Cr2NbC2 [R-3m, No. 166], uniaxial [1-100] strain of +0.75% by r²SCAN → average volume per atom 10.5 Å^3/atom
Cu2Mg2Ba [I4/mmm, No. 139] by GGA-PBEsol → stiffness matrix element C33 63.95 GPa, stiffness matrix element C44 19.95 GPa, ν (Hill average) 0.315, speed of sound (longitudinal, polycrystalline) 3.786 km s⁻¹, polycrystalline shear wave velocity 1.968 km s⁻¹, Debye temperature (elastic) 231.5 K
Ag2In2SeS3 [C2] by r²SCAN → calculated electronic band gap 0.72 eV
Sn3In3Ni2Sr2 [C2, No. 5] by GGA-PBEsol → average volume per atom 23.8 Å^3/atom
La6Sb2Se3S [C2, No. 5] by r2SCAN-L → electronic DOS in a window of about ±0.4 eV centered on the Fermi energy 0.551 states/eV per atom
chalcopyrite GaAgSe2 [I-42d, No. 122], 1.5 GPa by r²SCAN (remark: without LO-TO splitting) → highest-frequency Γ mode without LO–TO splitting 250 1/cm [observed: GaAgSe2 (I-42d) at ambient pressure: highest zone-centre phonon 252 cm⁻¹ (by infrared spectroscopy)]
CdMg3ZnS2Te3 [Cm], -2.4% biaxial strain in the (001) plane by r²SCAN (remark: without LO-TO splitting) → highest-frequency Γ mode without LO–TO splitting 356 1/cm
Rb2SeSO5 [P1, No. 1] by GGA-PBEsol → heat of formation -1.46 eV/atom
ZrV2CuN [P4/mmm], on the lattice of ZrTi2CuN by HSE → lowest optical-branch frequency at the BZ center (negative for an imaginary mode) 90.75 1/cm
In2Cs [Imma, No. 74] by HSEsol+SOC → calculated electronic band gap 0.00 eV
In2BNP2 [Cm, No. 8], uniaxial [001] strain of -2.25% by MACE-MPA-0 (machine-learned potential) (remark: without LO-TO splitting) → highest-frequency Γ mode without LO–TO splitting 657 1/cm
B2 AlNi, uniaxial [110] strain of -1% by mBEEF → electronic DOS in a window of about ±0.2 eV centered on the Fermi energy 0.392 states/eV per atom, Fermi-surface average of vF 7.352 10⁵ m/s, ΔE vs. the undeformed cell 1.105 meV/atom, uniaxial tensile stress (negative in compression) -3.010 GPa
Sn3Mg4GeAs8 [P1, No. 1] by DFT-LDA → mh* (harmonic average over directions) 0.141 m₀
Na3Rb2CsAs2 [R-3m, No. 166] by HSE → largest normal-mode wavenumber at the simulation cell's Brillouin-zone center 271.8 1/cm
NbHf2CN2 [I4mm, No. 107] by vdW-DF3-opt1 → heat of formation -1.51 eV/atom
Zn3MnTe4 [P-42m, No. 111] by GGA-PBEsol → magnetic moment per atom 0.00 Bohr magnetons per atom
PtSeSO8 [Cm, No. 8] by r2SCAN+D3(BJ) (remark: doubtful: it relaxed to a cell whose proportions differ from the given one's by over 8%) → average volume per atom 13.6 Å^3/atom
Mg2Zn3O5 [I4/mmm], +2% biaxial strain in the (001) plane by GGA-PBEsol (remark: without LO-TO splitting) → highest-frequency Γ mode without LO–TO splitting 603 1/cm
GaAl3As3Sb [P3m1], +2.4% biaxial strain in the (0001) plane by HSE → average volume per atom 25.4 Å^3/atom
Cd2K2OSe2 [C2/m, No. 12] by evGW@r2SCAN → calculated electronic band gap 2.93 eV
Zr4InGeN2 [P-6m2] by GGA-PBEsol → electron-phonon resistivity at 300 K 32.8 micro-ohm cm
Zn3LaAl8 [P3m1] by r2SCAN-L → electronic DOS in a window of about ±0.4 eV centered on the Fermi energy 0.452 states/eV per atom
Sr2Nb2O7 [Cmc21] by r2SCAN50 → calculated lowest direct band-gap energy E_dir 7.502 eV [observed: band gap 3.87 eV (layered perovskite, powder, UV-vis diffuse reflectance spectroscopy)]
YLa3S6 [P3m1, No. 156], biaxially strained by -1.5% in the (11-20) plane by GGA-PBEsol → calculated lowest direct band-gap energy E_dir 1.900 eV
Al4V2Sc [I4/mmm, No. 139] by HSE → lowest optical-branch frequency at the BZ center (negative for an imaginary mode) 163.9 1/cm
Li2SiO3 [Cc, No. 9] by GGA-PBEsol → average volume per atom 9.8 Å^3/atom [observed: Li2SiO3 (Cmc21): volume 9.84 Å³/atom (diffraction)]
MgZr4Ag [P4/mmm] by r2SCAN+SOC → electronic DOS in a window of about ±0.2 eV centered on the Fermi energy 0.830 states/eV per atom
Al5MoTi2 [Pmmm, No. 47] by HSE12s → calculated electronic band gap 0.00 eV
CoGa2Al6 [P-62m] by GGA-PBEsol → average volume per atom 15.6 Å^3/atom
ZrBaO3 [I4/mcm, No. 140] by r2SCAN+D3(BJ)-ATM (remark: without LO-TO splitting) → highest-frequency Γ mode without LO–TO splitting 806 1/cm [observed: ZrBaO3 (cubic perovskite, Pm-3m): highest zone-centre phonon 520 cm⁻¹ (ceramic, IR spectroscopy)]
Sn2TiSe6 [C2/m, No. 12], biaxially strained by -2% in the (001) plane by SCAN → electronic DOS in a window of about ±0.2 eV centered on the Fermi energy 0.168 states/eV per atom
NiSi [Fm-3m, No. 225] by GGA-PBEsol → average volume per atom 12.8 Å^3/atom [observed: NiSi (Pnma): volume 12.09 Å³/atom (diffraction)]